DFT results

orthorhombic La2Ti2O7 (Cmc2_1) by r²SCAN+rVV10 -> mass per unit volume 5.85 g/cm³, energy above the lowest-energy combination of other phases 6 meV per atom, cohesive energy (E_coh) 7.16 eV atom⁻¹ [experiment: La2Ti2O7 (monoclinic layered perovskite, P21): density 5.78 g/cm³ (theoretical density from unit cell)]
Mo6 Nb1 (R-3m) by r²SCAN, from the Fermi surface -> average unscreened plasma frequency 7.31 eV
Hf2Sb3Te (Pnnm) by r²SCAN+rVV10 -> second-largest principal plasma energy ħω_p as a fraction of the largest 0.62, flat-surface solar absorptance 48 %, luminous transmittance in daylight (10 nm film) 23 %, −ε_1/ε_2 at 633 nm 0.00, reflectance (633 nm) 49 %, absolute reflectance anisotropy between polarizations at 633 nm 1 points
Ba1 Cd1 O1 Te1 (P4/nmm) by DFT-r2SCAN -> elastic shear modulus 10 GPa, Young's modulus 25 GPa
Ba1 Cu2 S4 Si1 (I222) by DFT-HSE06 -> theoretical direct band gap 2.07 eV
C1 Nb2 (P-3m1) by DFT-r2SCAN -> formation energy per atom -0.58 eV atom⁻¹ [experiment: C1 Nb2 (phase not stated): formation enthalpy -45.4 kcal/mol (298 K)]
As2 Rb2 Sn1 (Ibam), temperature: 300, mass of: Rb, mass: 132.9 by Boltzmann equation in r²SCAN+rVV10, with Rb's mass set to 132.9 -> wave-like tunneling fraction of the lattice thermal conductivity at 300 K from the Boltzmann transport equation in r2SCAN with the mass of one element altered 11.13 %, relative weight of four-phonon processes in the scattering of heat-conducting phonons at 300 K after changing the mass of one atomic species (r2SCAN Boltzmann transport) 15.0 %, mean free path above which phonons carry half of the heat at 300 K (Boltzmann transport equation, r²SCAN, altered mass for one element) 6.4 nm, κ_L along a at 300 K (BTE, r2SCAN, one element's mass modified) 0.58 W m-1 K-1, r2SCAN lattice thermal conductivity κ_lat in the b direction at 300 K from the Boltzmann transport equation with one element's mass altered 0.46 W m-1 K-1, κ_ph ∥ c (300 K, phonon BTE, DFT-r2SCAN, modified mass for one element) 1.34 W m-1 K-1
Bi1 S1 Sc2 (R-3m) by r²SCAN with the coupling to phonons -> electronic heat capacity coefficient γ_el (r2SCAN functional) 7.41 mJ/(mol K²)
Cl1 I1 Pt1 Te1 (P2_1/m) by DFT-HSE06 -> theoretical direct band gap 0.88 eV
Ge2 S2 Se1 (Cc) by strained cells' levels (r²SCAN, without spin-orbit coupling) -> deformation potential constant for holes 2.1 eV
La1 Mo1 O3 (Pnma), temperature: 300 by r²SCAN+U -> 4-phonon to total scattering rate ratio τ_4ph⁻¹/τ_tot⁻¹ for heat-carrying modes (phonon BTE, r2SCAN+U, 300 K) 8.8 %, phonon mean free path at 50% cumulative lattice thermal conductivity at 300 K (BTE, r2SCAN+U) 40.8 nm
(1 5 1) Mg3 Ni1 Rh2 surface (Cmmm), nonmagnetic calculation by DFT-PBEsol -> specific surface energy 1.71 J/m²
Ga2 Mo1 O6 (P4_2/mnm) by phonons at Γ and the response to a field (r²SCAN) -> static dielectric constant ε_s (AMSET input) 48.7, effective polar-optical-phonon (POP) energy 64 meV
Cd11In (Amm2) by DFT-r2SCAN -> atomic volume 22.4 Å³/atom
K2 Se4 Zn3 (Ibam) by DFT-HSE06 -> theoretical band gap 3.02 eV [experiment: K2 Se4 Zn3 (P2/c): band gap 3.0 eV (powder, diffuse reflectance)]
(1 0 1) Cu4 Te4 Ti1 surface (I-42m) by r²SCAN+rVV10 -> specific surface energy 0.62 J/m²